With GGA-PBE, we obtain for AgCuHgI4 (space group #16) (+0.8% biaxial strain in the (100) plane) a volume of 37.9 Å³ per atom.
With PET-OMat-S (machine-learned potential), we obtain for MgGeO2 (space group #156) a volume of 15.9 Å³ per atom.
In the lab, MgTe (P63mc) shows a volume of 33.00 Å³/atom (diffraction). Calculations on zinc-blende MgTe with AM05 yield a volume of 33.8 Å³ per atom.
With PBE+D3(BJ), we obtain for ordered W0.5Mo0.5Se1.5Te0.5 (space group #156) (-4.5% uniaxial strain along [1-100]) a volume of 20.2 Å³ per atom.
With GGA-PBE, we obtain for CoCuSn8 (space group #21) a volume of 24.2 Å³ per atom.
With rSCAN, we obtain for ordered Cd0.5Zn0.5S0.5Se0.5 (space group #156) a volume of 24.1 Å³ per atom.
With CHGNet 0.3.0 (machine-learned potential), we obtain for Ru7Rh3 (space group P-6m2) a volume of 14.0 Å³ per atom.
With PET-OMAD-S (machine-learned potential), we obtain for Hf5NbC6 (space group C2/m) a volume of 12.0 Å³ per atom.
As measured, unstrained CuAlCl4 (Pna21) has a volume of 25.06 Å³/atom (293 K, diffraction). With PBE+D3(BJ), we obtain for CuAlCl4 (space group #10) (-2.4% uniaxial strain along [100]) a volume of 20.2 Å³ per atom.
Calculations on GeSi2 (space group P3m1) with r²SCAN yield a volume of 20.9 Å³ per atom.
Calculations on MgHgZnTe3 (space group #44) (-2% uniaxial strain along [010]) with PET-OMAD-S (machine-learned potential) yield a volume of 31.7 Å³ per atom.
In experiments on Ir (Fm-3m) at ambient pressure, the volume is 14.15 Å³/atom (diffraction). With PET-OMat-S (machine-learned potential), we obtain for hcp Ir (space group #194) (at 20 GPa) a volume of 13.8 Å³ per atom.
With r²SCAN, we obtain for Cu15Al4 (space group #123) (-1% biaxial strain in the (001) plane) a volume of 12.2 Å³ per atom.
Calculations on VMo2NbO8 (space group Pmmm) with r²SCAN (remark: doubtful) yield a volume of 10.9 Å³ per atom.
Calculations on HfRuPtSi2 (space group #119) with PET-OMat-S (machine-learned potential) yield a volume of 15.7 Å³ per atom.
Experiment gives ZrSiSe (P4/nmm) a volume of 18.30 Å³/atom (diffraction). With GGA-PBEsol, we obtain for ZrSiSe (space group P4/nmm) a volume of 18.0 Å³ per atom.
In the lab, RuAl (Pm-3m) shows a volume of 13.39 Å³/atom (diffraction). With GGA-PBEsol, we obtain for RuAl (space group P-6m2) a volume of 13.7 Å³ per atom.
Experimentally, unstrained FePt (P4/mmm) has a volume of 13.80 Å³/atom (diffraction). With GGA-PBE, we obtain for fct FePt (+0.8% biaxial strain in the (001) plane) a volume of 14.1 Å³ per atom.
With GGA-PBEsol, we obtain for Nb3TiO8 (space group #10) (-0.75% uniaxial strain along [001]) a volume of 11.3 Å³ per atom.
Calculations on Nb8C3N5 (space group Amm2) (+2.25% uniaxial strain along [010]) with MACE-MPA-0 (machine-learned potential) yield a volume of 11.3 Å³ per atom.
In experiments on LiZn (Fd-3m), the volume is 15.14 Å³/atom (diffraction). Calculations on LiZn (space group #123) with PET-OMat-S (machine-learned potential) (remark: doubtful) yield a volume of 14.7 Å³ per atom.
With LDA, we obtain for Fe4CSi3 (space group R3) a volume of 9.9 Å³ per atom.
Calculations on AlBNP (space group #187) with r²SCAN+D3(BJ)-ATM yield a volume of 14.9 Å³ per atom.
Measurements on CaCr2O4 (Pnma) find a volume of 10.23 Å³/atom (diffraction). Calculations on CaCr2O4 (space group Pnma) with PBE+U yield a volume of 10.7 Å³ per atom.
With SevenNet-l3i5 (machine-learned potential), we obtain for ordered Zn0.5Cd0.5WO4 (space group #3) (-0.8% uniaxial strain along [100]) a volume of 12.4 Å³ per atom.
With SevenNet-l3i5 (machine-learned potential), we obtain for InGaSe3 (space group #167) a volume of 25.1 Å³ per atom.
Calculations on HfTi2N3 (space group #10) with r²SCAN+SOC yield a volume of 10.3 Å³ per atom.
Calculations on NaAgNb2O6 (space group #146) with LDA yield a volume of 11.6 Å³ per atom.
With GGA-PBEsol, we obtain for Mn3Fe3Sn2 (space group P4mm) a volume of 13.3 Å³ per atom.
Calculations on Sn2Zn5S6Se (space group R3m) with SevenNet-l3i5 (machine-learned potential) yield a volume of 23.6 Å³ per atom.
In experiments on Co (Fm-3m), the volume is 11.13 Å³/atom (291 K, diffraction). With GGA-PBEsol, we obtain for Co (space group #225) a volume of 10.5 Å³ per atom.
With GGA-PBEsol, we obtain for ordered HgZnAsBr0.5Cl0.5 (space group #156) a volume of 26.3 Å³ per atom.